Calculations on D022 VAl3 (I4/mmm) with vdW-DF3-opt2 yield a magnetic moment of 0.0 μB/atom.
As measured, BaFeSi4O10 (P4/ncc) has a bulk modulus of 62 GPa (gillespite I (tetragonal), single crystal, isothermal, static compression). With LAK, we obtain for gillespite (BaFeSi$_4$O$_{10}$) a bulk elastic modulus of 92 GPa.
With r2SCAN meta-GGA, we obtain for Fe3C-type Pd$_3$Si a cell volume per atom of 15 Å³ per atom.
In experiments on TiC (Fm-3m), the volume is 10.13 Å³/atom (diffraction). With LAK, we obtain for rock-salt TiC (Fm-3m) a cell volume per atom of 10 Å³ per atom.
Experimentally, MnAs (P63/mmc) has a = 3.74, c = 5.75 Å (hexagonal, X-ray diffraction). Calculations on alpha-manganese arsenide (P6$_3$/mmc) with HSE06 hybrid DFT yield an a of 3.807 Å and a cell parameter along the c axis of 5.949 Å.
With BLYP, we obtain for cubic cesium sodium iron chloride (remark: the highest polar mode's) a long-wavelength transverse optical (TO) phonon frequency of 199 cm^-1.
When Pt2Al3 (P-3m1) is measured, the formation enthalpy is -475 kJ/mol, or -0.9846 eV/atom (quoted from the de Boer and Pretorius compilations). With BEEF-vdW, with its ensemble's spread, we obtain for Pt$_2$Al$_3$ (P-3m1) a ΔH$_f$ of -0.9 eV atom⁻¹.
In the lab, Ba(N3)2 (P21/m) shows a = 5.448, b = 4.399, c = 9.613 Å (single crystal, single-crystal X-ray diffraction, on the paper's own axes). Calculations on barium azide (Ba(N$_3$)$_2$) (P2$_1$/m) with r2SCAN+D3 yield an a of 5.436 Å, a unit-cell edge length b of 4.362 Å, a cell parameter along the c axis of 9.599 Å and a ∠(a, c) of 99.34 deg.
Calculations on red bronze KMo$_3$O$_9$ with MS2 yield a spin moment at the Mo site of 0.00 Bohr magnetons.
Experiment gives KF (Fm-3m) a longitudinal speed of sound of 4.63 km/s (NaCl structure, polycrystal, derived from elastic constants and density, VRH average), a transverse speed of sound of 2.571 km/s (rock salt, 295 K, Hill average of single-crystal constants, ultrasonic pulse) and a Debye temperature of 336 K (cubic). With vdW-DF-cx, we obtain for potassium fluoride (KF) (Fm-3m) a compressional wave velocity v$_p$ of 4.58 km s⁻¹, a shear-wave speed of 2.62 km s⁻¹ and a Debye temperature (Θ$_D$) of 319 K.
With B3LYP, we obtain for Sr$_2$CuO$_2$Br$_2$ (I4/mmm) (remark: it relaxed far from the starting structure) a spin moment at the Cu site of 0.62 Bohr magnetons.
With r2SCAN meta-GGA, we obtain for Ba2V2Te2O11 (P21/m) an E$_{coh}$ of 5.24 eV atom⁻¹.